As2 Be1 Na4 [R$\bar{3}$m] / r2SCAN / cell volume per atom 25 Å³ per atom
Cu5 Ni1 [C2/m] / LDA / cell volume per atom 11 Å³ per atom
S1 Sc4 [R$\bar{3}$m], at 2 GPa / MS1 / cell volume per atom 23 Å³ per atom
C1 Hf2 N3 Zr2 [Pmmm] / LDA / cell volume per atom 12 Å³ per atom
As2 Cd3 P1 Rb1 Zn1 [Pmm2] / rev-vdW-DF2 / cell volume per atom 25 Å³ per atom
Mg3Nb2O8 [R-3m] / PBEsol / cell volume per atom 12 Å³ per atom
As1 Cu2 P1 Pt2 S4 [Cm], at 4 GPa / r2SCAN+SOC / cell volume per atom 17 Å³ per atom
N5 Nb2 Ti2 V1 [P3m1] / MS-PBEl / cell volume per atom 10 Å³ per atom
Ge3 Si1 Y4 [Cm] / r2SCAN / cell volume per atom 22 Å³ per atom
Nb3Mo5 [Cmmm] / r2SCAN / cell volume per atom 16 Å³ per atom
Ge1 In2 S1 [I$\bar{4}$2d] / r2SCAN / cell volume per atom 28 Å³ per atom
F3 In1 Zn1 [Pm$\bar{3}$m] / LDA / cell volume per atom 13 Å³ per atom
Bi3 Ge2 Mg2 P1 [C2] / AM05 / cell volume per atom 31 Å³ per atom
Ca1 Mg2 Pt2 [I4/mmm] / r2SCAN / cell volume per atom 20 Å³ per atom
chalcopyrite zinc germanium arsenide / LDA / cell volume per atom 22 Å³ per atom [experimental value: volume 22.40 Å³/atom (diffraction)]
Cd1 S1 Se1 Te2 Zn3 [Pm] / PET-MAD-S 1.6 (machine-learned potential) / cell volume per atom 26 Å³ per atom
MgGa2Se2Te2 [C2] / PBEsol+D3(BJ) / cell volume per atom 27 Å³ per atom
Ge1 Si3 V4 [R3] / r2SCAN / cell volume per atom 13 Å³ per atom
ZrAl2Ge [I4/mmm] / r2SCAN / cell volume per atom 17 Å³ per atom
SnGe [F-43m] / r2SCAN / cell volume per atom 29 Å³ per atom
β-tellurium trioxide, +1% uniaxial strain along [0001] / MACE-MPA-0 (machine-learned potential) / cell volume per atom 12 Å³ per atom [experimental value: unstrained TeO3 (R-3c): volume 11.35 Å³/atom (diffraction)]
Sr2CaCo3Si6 [C2/m] / vdW-DF3-opt2 / cell volume per atom 18 Å³ per atom
O7 P2 Te2 [C2/m] / LDA / cell volume per atom 14 Å³ per atom
Sb4 Se3 [R$\bar{3}$m] / rVV10 / cell volume per atom 30 Å³ per atom
Cl2 Cs1 Hf1 I4 Rb1 [Cm] / r2SCAN / cell volume per atom 40 Å³ per atom
In3AlP4 [R3m] / SOGGA / cell volume per atom 24 Å³ per atom
Au1 Cl1 S2 [C222$_{1}$] / BEEF-vdW / cell volume per atom 28 Å³ per atom
Cl6 Pd1 S2 [P$\bar{1}$], at 4 GPa / HSE06+D3 / cell volume per atom 22 Å³ per atom
Ag2 As1 S3 [Imm2], -3% biaxial strain in the (100) plane / LDA / cell volume per atom 20 Å³ per atom
CdAs$_{2}$ (cadmium diarsenide) [I4$_{1}$22], -2.4% uniaxial strain along [110] / PBEsol / cell volume per atom 24 Å³ per atom
Cd1 Pb1 S3 Sn1 [P3m1], -1.5% biaxial strain in the (0001) plane / HISS / cell volume per atom 23 Å³ per atom
S1 Se3 Sr4 [P4/mmm] / LDA / cell volume per atom 28 Å³ per atom